tetragonal Ba3TiO5 (I4/mcm, no. 140), +0.5% biaxial strain in the (110) plane
functional: GGA-PBE
calculated band gap: 2.8 eV

trigonal Ga3Al3As5Sb (P3m1, no. 156), -2% biaxial strain in the (0001) plane
functional: GGA-PBEsol
calculated band gap: 0.0 eV

tetragonal Li5AgO2S (P4/mmm, no. 123)
functional: PBE0@PBE
calculated band gap: 4.3 eV

monoclinic SnZnSeTe (Pm, no. 6), -2% biaxial strain in the (001) plane
functional: revTPSS
calculated band gap: 0.0 eV

tetragonal MgGeO2 (P4mm, no. 99)
functional: HSE06@PBE
calculated band gap: 2.0 eV

sulvanite Cu3NbS4
functional: DFT-LDA
calculated band gap: 1.6 eV

monoclinic BAlN2 (C2, no. 5)
functional: r2SCAN meta-GGA
calculated band gap: 3.2 eV

hexagonal Pd2Si (P63/mmc, no. 194)
functional: GGA-PBEsol
calculated band gap: 0.0 eV
measured: Pd2Si (P-62m): band gap 0 eV (a metal, no gap)

TiMoTe4 (P21/m), +3% biaxial strain in the (001) plane, other dimensions held
functional: SCAN
calculated band gap: 0.0 eV

rutile GeO2 (P42/mnm, no. 136)
functional: GW (G₀W₀@PBEsol)
calculated band gap: 3.1 eV
measured: band gap 4.68 eV (rutile)

orthorhombic In3P2As (Imm2, no. 44), +1.5% uniaxial strain along [100]
functional: HSE06 hybrid DFT
calculated band gap: 0.8 eV

rhombohedral MgZn4S4Se (R3m, no. 160), +1.5% uniaxial strain along [1-100]
functional: DFT-LDA
calculated band gap: 1.6 eV

MnNiAl (P63/mmc), +2% uniaxial strain along [1-100], other dimensions held
functional: GGA-PBE
calculated band gap: 0.0 eV

monoclinic CdCo2O3 (Cm, no. 8)
functional: GGA-PBE
calculated band gap: 0.0 eV

orthorhombic ZrSnSe4 (Imma, no. 74)
functional: r2SCAN meta-GGA
remark: doubtful: the gap is so narrow that the bands may be crossed or inverted
calculated band gap: 0.0 eV

trigonal InAlPAs (P3m1, no. 156)
functional: HSEsol
calculated band gap: 1.3 eV

BP (P-6m2), +2% biaxial strain in the (0001) plane
functional: rev-vdW-DF2
calculated band gap: 0.6 eV
measured: unstrained BP (F-43m): band gap 2.0 eV (300 K)

cubic Rb2S (Fm-3m, no. 225), on the lattice of K2S
functional: GW (G₀W₀@PBE)
calculated band gap: 3.8 eV

orthorhombic SbSI (Pnma, no. 62)
functional: HSE06@PBE
calculated band gap: 2.2 eV
measured: optical gap 1.95 eV (paraelectric, 300 K, optical absorption edge)

ordered SnSe0.5S0.5, isolated sheet
functional: HSEsol
calculated band gap: 1.5 eV

MgO (Fm-3m)
functional: DFT-LDA
calculated band gap: 5.0 eV
measured: band gap 7.8 eV (rock-salt, approximate)

rhombohedral Co3Mn2S2 (R-3m, no. 166), -4.5% biaxial strain in the (0001) plane
functional: DFT-LDA
calculated band gap: 0.0 eV

trigonal K3NaCr2O8, -2% uniaxial strain along [0001]
functional: DFT-LDA
calculated band gap: 2.9 eV

BiSeI (Pnma), -0.8% uniaxial strain along [010]
functional: PBE+D3(BJ)
calculated band gap: 1.5 eV
measured: unstrained BiSeI (Pnma): optical gap 1.32 eV (light polarised E perpendicular to c)